DFT results

Pb2ScBiO6 [Fm-3m] | GGA-PBEsol (remark: without LO-TO splitting) | highest zone-center phonon 753 cm⁻¹
CClN [Pmmn], at 4.5 GPa | rVV10 (remark: without LO-TO splitting) | highest zone-center phonon 2237 cm⁻¹; vs experimental value: CClN (Pmmn) at ambient pressure: highest zone-centre phonon = 2210 cm⁻¹ (polycrystal, 78 K, Raman)
Cd$_{2}$Hg$_{3}$ZnS$_{6}$ [Cm] | MACE-MPA-0+D3(BJ) (machine-learned potential) (remark: without LO-TO splitting) | highest zone-center phonon 298 cm⁻¹
zincblende SiSn, biaxially strained by -0.75% in the (111) plane | GFN1-xTB (tight binding) (remark: without LO-TO splitting) | highest zone-center phonon 364 cm⁻¹
Ba$_{2}$La$_{2}$O$_{5}$ [P2$_{1}$/c] | SevenNet-l3i5 (machine-learned potential) (remark: without LO-TO splitting) | highest zone-center phonon 480 cm⁻¹
ScRhGeAl$_{4}$ [P4/mmm] | PET-OMat-S (machine-learned potential) (remark: without LO-TO splitting) | highest zone-center phonon 352 cm⁻¹
NpSe [Pm$\bar{3}$m] | r²SCAN (remark: doubtful; without LO-TO splitting) | highest zone-center phonon 118 cm⁻¹
TaMo$_{2}$ [Fd$\bar{3}$m] | GGA-PBEsol (remark: without LO-TO splitting) | highest zone-center phonon 373 cm⁻¹
HfIrCu [Cmcm] | HSE (remark: without LO-TO splitting) | highest zone-center phonon 232 cm⁻¹
NbCoSi [R$\bar{3}$m] | SevenNet-l3i5 (machine-learned potential) (remark: without LO-TO splitting) | highest zone-center phonon 352 cm⁻¹
MgNiGa [I4mm] | r²SCAN (remark: without LO-TO splitting) | highest zone-center phonon 307 cm⁻¹
Fe4Sb5O13 [P-1] | GGA-PBEsol (remark: not the ground state; without LO-TO splitting) | highest zone-center phonon 691 cm⁻¹
Cu$_{3}$Mg [Pm$\bar{3}$m] | GGA-PBEsol (remark: without LO-TO splitting) | highest zone-center phonon 312 cm⁻¹
Sr$_{2}$ZnPBi [Cmc2$_{1}$] | PET-MAD-S 1.6+D3(BJ) (machine-learned potential) (remark: without LO-TO splitting) | highest zone-center phonon 261 cm⁻¹
HfAuF$_{6}$ [Fm$\bar{3}$m] | PET-MAD-S 1.6 (machine-learned potential) (remark: without LO-TO splitting) | highest zone-center phonon 647 cm⁻¹
In$_{3}$Ga$_{2}$NSb$_{4}$ [Imm2] | PET-MAD-S 1.6 (machine-learned potential) (remark: without LO-TO splitting) | highest zone-center phonon 346 cm⁻¹